DFT results

We ran vdW-DF on TiOS (P3m1) (remark: without LO-TO splitting) and found that its highest zone-center phonon frequency is 466 cm⁻¹.
When HfSi7C8 (R3m) is calculated with GGA-PBE, the mean electron effective mass is 0.52 electron masses.
We ran PW91 on β-tin germanium (remark: doubtful: it includes the strain energy of another functional's geometry) and found that its energy relative to the lonsdaleite structure is 224.5 meV/atom.
When Ni3Co3Mn2 (P-4m2) (uniaxial strain ε = -1% along [001]) is calculated with GGA-PBE (remark: doubtful), the net magnetic moment is 1.26 μB per atom.
We ran DFT-LDA on cadmium fluoride (Fm-3m) (keeping the HgF2 lattice) and found that its shear modulus (Hill average) is 28.95 GPa, its Young's modulus (Hill average) is 78.35 GPa, its elastic constant C11 is 166.5 GPa, its elastic constant C12 is 50.11 GPa and its elastic constant C44 is 17.40 GPa. Measurements on unstrained CdF2 (Fm-3m) find a C12 of 66.7 GPa. Measurements on unstrained CdF2 (fluorite, Fm-3m) find a shear modulus of 32.62 GPa (295 K, Hill average of single-crystal constants, ultrasonic pulse), a C11 of 184 GPa (single crystal, 295 K) and a C44 of 21.7 GPa (single crystal, 300 K, ultrasonic).
We ran DFT-LDA on ZnMg2O3 (P3m1) ((0001) biaxial strain, ε = +1.6%) and found that its volume is 11.5 Å³ per atom.
We ran GGA-PBEsol on wurtzite lithium fluoride and found that its computed smallest direct gap is 7.544 eV. When LiF (Fm-3m) is measured, the band gap is 13.7 eV (single crystal, direct).
We ran r2SCAN+rVV10 on Sn3CuO4 (Fmm2) and found that its largest spin moment on one atom is 0.570 μB.
We ran GGA-PBEsol on CsKBr2 (P-3m1) (+1.5% biaxial strain in the (0001) plane, other dimensions held) and found that its static dielectric constant is 6.1.
When ZnSrSi3 (I4mm) (keeping the SrAuSi3 lattice) is calculated with GGA-PBE (remark: without LO-TO splitting), the highest zone-center phonon frequency is 339 cm⁻¹.
We ran PBE0 on Al2AsSb (Pmn21) and found that its computed smallest direct gap is 2.291 eV.
When yttrium tantalate (P2/c) is calculated with HSE, the computed band gap is 5.71 eV. When it is measured, the optical gap is 5.1 eV (at an unstated temperature, from absorption and luminescence, on a powder).
When TiWV2 (Fm-3m) is calculated with GGA-PBEsol, the bulk modulus is 203 GPa.
We ran rVV10 on boron nitride (Fmm2) (ε = +2.4% along [100], all other strain components zero) and found that its computed smallest direct gap is 4.403 eV. Measurements on BN (hexagonal (layered), P63/mmc) find a smallest direct gap of 6.42 eV (film, 300 K, photocurrent excitation spectroscopy).
We ran DFT-LDA on HfTiO4 (I-4m2) (at 5 GPa) and found that its lattice constant a is 3.833 Å, its lattice constant c is 9.805 Å, its density is 6.695 g/cm³, its mean distance to the nearest neighbour is 1.948 Å, its shortest distance from O to its first shell of neighbours is 1.938 Å and its longest distance from O to its first shell of neighbours is 2.110 Å. When HfTiO4 (Pbcn) at ambient pressure is measured, the density is 7.21 g/cm³.
When CuCo2O4 (Fd-3m) is calculated with DFT-LDA, the largest spin moment on one atom is 0.000 μB.
We ran GGA-PBE on NbTaY2O8 (C222) (uniaxial strain ε = -1.2% along [001]) and found that its longest distance from Y to its first shell of neighbours is 2.163 Å and its mean transverse strain is 0.501 %.
When Cr4MoBa5O15 (Amm2) is calculated with PBE+U, the volume is 13.1 Å³ per atom.
When HfPtS2Se2 (C2/m) is calculated with r2SCAN+rVV10 (remark: doubtful: it includes the strain energy of another functional's geometry), the formation energy is -1.03 eV per atom.
When Ti2MoVSi4 (Pmmm) is calculated with r²SCAN, the formation energy is -0.37 eV per atom.
When Ni20B6Sn3 (Fm-3m) is calculated with GGA-PBE, the volume is 10.5 Å³ per atom. Experimentally, it has a volume of 10.26 Å³/atom (diffraction).
We ran GGA-PBE on Al3CuPd3Pt (P4mm) ((100) biaxial strain, ε = -3.6%) and found that its volume is 14.3 Å³ per atom.
When strontium metaniobate (P4/mmm) (+2.25% biaxial strain parallel to (001), zero out-of-plane strain) is calculated with GGA-PBEsol (remark: without LO-TO splitting), the highest zone-center phonon frequency is 828 cm⁻¹.
We ran PBE+U on CrCoF5 (Cmcm) and found that its net magnetic moment is 0.86 μB per atom.
We ran GGA-PBEsol on NbSi3C4 (P-4m2) and found that its bulk modulus is 210 GPa.
We ran AM05 on RbCs (P4/mmm) ((001) biaxial strain, ε = -1.2%) and found that its computed band gap is 0.00 eV.
When an isolated sheet of SnZrS4 is calculated with GGA-PBEsol, the computed band gap is 0.21 eV.
We ran PET-OMat-S (machine-learned potential) on Co2RuMnGe2 (P-3m1) and found that its lowest optical phonon at the zone centre (negative if imaginary) is 152.9 cm⁻¹.
When VMoS2Te2 (P3m1) is calculated with rVV10, the net magnetic moment is 0.13 μB per atom.
We ran GGA-PBEsol on TiIr2Al (P4/mmm) and found that its computed band gap is 0.00 eV.
When Au3In2 (P-3m1) is calculated with GGA-PBE (remark: doubtful: it includes the strain energy of another functional's geometry), the formation energy is -0.15 eV per atom.
We ran HSE on B3 aluminum phosphide (keeping the GaP lattice) and found that its computed band gap is 2.28 eV. Experiment gives unstrained AlP (zincblende, F-43m) a band gap of 2.42 eV (300 K, indirect).